Calculated properties

DFT (r2SCAN) run on trigonal Sc9Pb2N6S2 (space group #164) finished: calculated band gap = 0.00 eV
r2SCAN+rVV10 run on tetragonal Ca2Cs7H11 (space group #139) finished: magnetic moment = 0.00 μB per atom
DFT (r2SCAN) run on tetragonal Pd21Rh3Y8 (space group #123) finished: density = 9.89 g/cm³, energy above competing phases = 33 meV/atom, cohesive energy = 5.05 eV/atom, states at Fermi level = 0.48 per eV per atom
hybrid DFT (HSE06) run on orthorhombic ZrCuRbS3 (space group #62) finished: calculated least direct gap = 1.37 eV, calculated band gap with spin-orbit coupling = 1.37 eV; vs measured: ZrCuRbS3 (Cmcm): band gap 1.44 eV (diffuse reflectance)
DFT (r2SCAN) run on orthorhombic GaZn3LiO5 (space group #33), (010) slab finished: surface energy = 1.21 J/m²
the study of a defect in HSE06 (on r2SCAN's structures) run on monoclinic Ga2CaSiO6 (space group #14), F on the O site finished: dopant donor level below the conduction-band bottom, by HSE06 = 0.70 eV, defect's acceptor level by HSE06, above the valence-band top = 4.65 eV, defect's deepest level by HSE06, from the nearer band edge = 0.70 eV
HSEsol run on trigonal Ba2(SO4)2·H2O (space group #144) finished: volume = 14.1 Å³ per atom
DFT (r2SCAN) run on tetragonal GaKTe2 (space group #140) finished: density = 4.63 g/cm³, energy above competing phases = -41 meV/atom, cohesive energy = 2.90 eV/atom
DFT (r2SCAN) run on tetragonal MnLi31O8SCl15 (space group #99) finished: density = 2.14 g/cm³, energy above competing phases = 38 meV/atom, cohesive energy = 3.70 eV/atom
MS2 run on monoclinic Nb2Ba4O9 (space group #13) finished: formation energy = -3.00 eV per atom
DFT (r2SCAN) run on orthorhombic Tl4Pd12B (space group #65) finished: magnetic moment = 0.00 μB per atom
r2SCAN+D4 run on rhombohedral ScLuC (space group #160) finished: calculated band gap = 0.00 eV